DFT results

Crystal; Space group; System; expt.; Functional; Result
Pt3Hf2Mg2; R-3m; tantalum on the hafnium site (Ta_Hf), 1 in 8; -; PET-OMat-S (machine-learned potential); substitution energy 1.46 eV
Zn3Mg2S3O2; P1; -; -; r2SCAN+D3(BJ)-ATM; mean electron effective mass 0.24 m_e
GaS; R-3m; sodium on the gallium site (Na_Ga), 1 in 14; GaS (3-layer polytype, R-3m): band gap = 2.55 eV (film, room-temperature photoluminescence); rVV10; "calculated widest gap near the Fermi level 0.548 eV; calculated gap between filled and empty levels 0.548 eV"
Nb2Ge; I4/mcm; neutral N interstitial, 24-atom cell; -; DFT-PBEsol; density of states within about 0.4 eV of the Fermi level 0.653 states/eV per atom